First-principles data

## GeSc3SbS7 (space group P3m1)
LDA results
effective mass of electrons: 1.10 m₀

## tetragonal WO3 (space group P4/ncc)
PBE results
cell parameter a: 5.320 Å
mass density: 6.774 g/cm^3
average nearest-neighbor distance: 1.830 Å
measured: a = 5.288, c = 7.863 Å (diffraction); WO3 (P21/c): density = 7.16 g/cm³ (specific gravity)

## WMoS3Se (space group P3m1), +1.5% biaxial strain in the (0001) plane
PBE+D3(BJ) results
volume: 18.4 A^3/atom

## MnHgSSe (space group R3m)
PET-OMat-S (machine-learned potential) results
remark: not the ground state
G_Hill: 13.24 GPa
modulus of elasticity (Hill average): 36.38 GPa
elastic stiffness constant C11: 69.78 GPa
elastic stiffness constant C12: 39.22 GPa
elastic stiffness constant C13: 35.09 GPa
elastic stiffness constant C33: 75.30 GPa

## WSSe (space group P-3m1)
HSE06@PBE results
calculated band gap: 1.18 eV
measured: WSSe (P3m1): optical gap = 1.89 eV (film, 1 layer, 4 K, reflectance contrast and photoluminescence)

## SnO (stannous oxide) (space group Cmce)
optB88-vdW results
mh* (harmonic average over directions): 0.994 m₀

## Hf3Si3N8 (space group P31c)
PET-OMAD-S (machine-learned potential) results
G_Hill: 38.20 GPa
modulus of elasticity (Hill average): 106.2 GPa
elastic stiffness constant C11: 211.1 GPa
elastic stiffness constant C12: 153.4 GPa
elastic stiffness constant C13: 111.6 GPa
elastic stiffness constant C33: 279.5 GPa

## monoclinic BaBiO3 (space group C2/m), +1.2% biaxial strain in the (010) plane
r2SCAN results
longest O–neighbour distance in the first coordination sphere: 2.336 Å
perpendicular strain ε⊥ along the (010) normal: -0.947 %